DFT results

We ran HSE06 on La3SnN2 (No. 139) (lattice fixed to that of La3SnO2) and found that its calculated band gap is 0.00 eV.
When C2H6Br5SeTa (No. 36) (ε_biax = +1.6% in the (100) plane) is calculated with HSE06+D3(BJ), the calculated band gap is 2.94 eV.
When Sr2Ca2AsBiO (No. 107) ((110) in-plane biaxial strain of +3%, no out-of-plane cell relaxation) is calculated with HSE06, the calculated band gap is 1.64 eV.
We ran LDA on TiNi2Ga (P4/mmm) and found that its calculated band gap is 0.00 eV.
We ran r2SCAN on HgAsSb (No. 156) (remark: doubtful: it relaxed to a cell whose proportions differ from the given one's by over 8%) and found that its calculated band gap is 0.00 eV.
We ran DD-PBE0 on BaSrYVO6 (I-4) and found that its calculated band gap is 3.02 eV.
We ran optB88-vdW on Nb3WMo3 (No. 42) and found that its calculated band gap is 0.00 eV.
When Pt2AuCu2Pd3 (No. 12) (ε = +3.6% along [010], all other strain components zero) is calculated with r2SCAN, the calculated band gap is 0.00 eV.
We ran SCAN on Bi4Ge3O12 (I4/mmm) and found that its calculated band gap is 1.45 eV. In experiments on Bi4Ge3O12 (eulytite, I-43d), the band gap is 4.1 eV (298 K, approximate value).
We ran rSCAN on Pb5Se3Te2 (No. 12) (at 1.5 gigapascals) and found that its calculated band gap is 0.70 eV.
We ran r2SCAN on UBi2 (uranium dibismuthide) (No. 62) and found that its calculated band gap is 0.00 eV. Measurements on UBi2 (P4/nmm) find a band gap of 0 eV (a metal, no gap).
When MgRh4Al3 (No. 65) is calculated with PBEsol+DMFT, the calculated band gap is 0.00 eV.
We ran HSE06 on InGa2AlSb4 (No. 40) and found that its calculated band gap is 0.62 eV.
We ran HSEsol on BaSrTi2O6 (BST50) (No. 25) and found that its calculated band gap is 3.25 eV. Experiment gives Ba0.5Sr0.5TiO3 (alloy, Pm-3m) an optical gap of 3.05 eV (film, spin-coated at 5500 rpm on Si(100), annealed 850 C, reflectance Tauc plot).
When Cd3ZnSTeSe2 (No. 38) is calculated with HSE06, the calculated band gap is 0.91 eV.
We ran DD-r2SCANH on AlAu3O6 (C2/m) (-1% uniaxial strain along [010]) and found that its calculated band gap is 2.39 eV.
We ran r2SCAN on RhIn3 (P42/mnm) (+2.25% biaxial strain in the (110) plane) and found that its calculated band gap is 0.00 eV.
We ran HSE06 on SnC2N2Se2 (No. 2) (at 1 gigapascals) and found that its calculated band gap is 2.83 eV.
We ran r2SCANh on Ca4TiN4 (No. 2) (under uniaxial strain of -3% in the [001] direction) and found that its calculated band gap is 2.55 eV.
When NiTiO3 (nickel titanate) (No. 148) (R-3 ordering, 62% unlike pairs) is calculated with HSE06 (remark: not the ground state), the calculated band gap is 3.00 eV.
We ran MS-B86bl on Fe2PtPd3Ir2 (No. 47) (lattice fixed to that of Fe2PtPd3Ni2) and found that its calculated band gap is 0.00 eV.
When Pb2SnS3 (No. 38) is calculated with PBEsol, the calculated band gap is 0.54 eV.
When Sr2Au2InGa5 (C2) (on the lattice of Sr2Zn2InGa5) is calculated with GAM, the calculated band gap is 0.00 eV.
We ran HSE06 on CsCl3 (No. 166) and found that its calculated band gap is 4.12 eV.